formula	symmetry	system	method	remark	result	experiment
Mn7Co	Fm-3m, cubic	using the CoNi7 cell parameters	r²SCAN	-	electronic DOS in a window of about ±0.2 eV centered on the Fermi energy 1.013 states/eV per atom; spin polarization near EF 8.48 %; largest on-site spin moment 2.405 μB	-
SnIn4O8	C2/m, monoclinic	-	PBEsol	doubtful	static relative permittivity 11.3	-
Ba2AuCu	R3m	+2.4% uniaxial strain along [1-100]	r²SCAN	-	lattice parameter a 4.689 Å; cell length c 24.80 Å; mass per unit volume 5.742 g/cm3; average nearest-neighbor distance 3.011 Å; d_min(Au–first shell) 2.673 Å; largest Au–ligand distance in the first coordination shell 2.710 Å	-
TiZrSe3S3	Pm, monoclinic	-	HSE06+D3(BJ)	-	electron effective mass m* 0.36 m_e	-
Zn3PbSe2Te2	Amm2, orthorhombic	-	PET-MAD-S 1.6 (machine-learned potential)	-	bulk elastic modulus 42 GPa	-
Y10CuAu	I4/mmm	-	PET-OMat-S (machine-learned potential)	-	bulk elastic modulus 41 GPa	-
AgK2LiO2	I4/mmm, tetragonal	-	r²SCAN	-	volume 19.5 Å3/atom	-
V5Au	Cmmm	-	PET-MAD-S 1.6 (machine-learned potential)	-	bulk elastic modulus 173 GPa	-
CrVB	Ima2, orthorhombic	-	HSE06	doubtful: the cell and its end members may not have kept one structure	alloy formation enthalpy from the I4/mcm parent compounds Cr2B and V2B -23.25 meV atom⁻¹	-
VNb3Si2C2	P3m1, trigonal	using the Nb3VGa2C2 cell parameters	HSE06	-	electronic DOS in a window of about ±0.2 eV centered on the Fermi energy 0.463 states/eV per atom	-
RbInO2	R-3m	on the lattice of KInO2	CAM-B3LYP	-	theoretical smallest valence-to-conduction band gap at the same k-point 7.323 eV	-
CuAsSe	Pnma, orthorhombic	-	r²SCAN+rVV10	-	volume 21.1 Å3/atom	CuAsSe (Pbcn): volume = 21.29 Å³/atom (diffraction)
face-centered cubic Ru	-	-	LDA	-	electronic DOS in a window of about ±0.4 eV centered on the Fermi energy 1.049 states/eV per atom	-
Co3IrTa2	R-3m, rhombohedral	-	r²SCAN	-	mass per unit volume 14.79 g/cm3; average nearest-neighbor distance 2.526 Å; average nearest-neighbor distance at the 16-coordinate Ta site 2.901 Å	-
ZrSnPt6	Fm-3m	-	LDA	-	formation energy from the elements -0.70 eV per atom	-
MgHf3N	Pm-3m	-	HSE06	-	theoretical energy gap 0.00 eV	-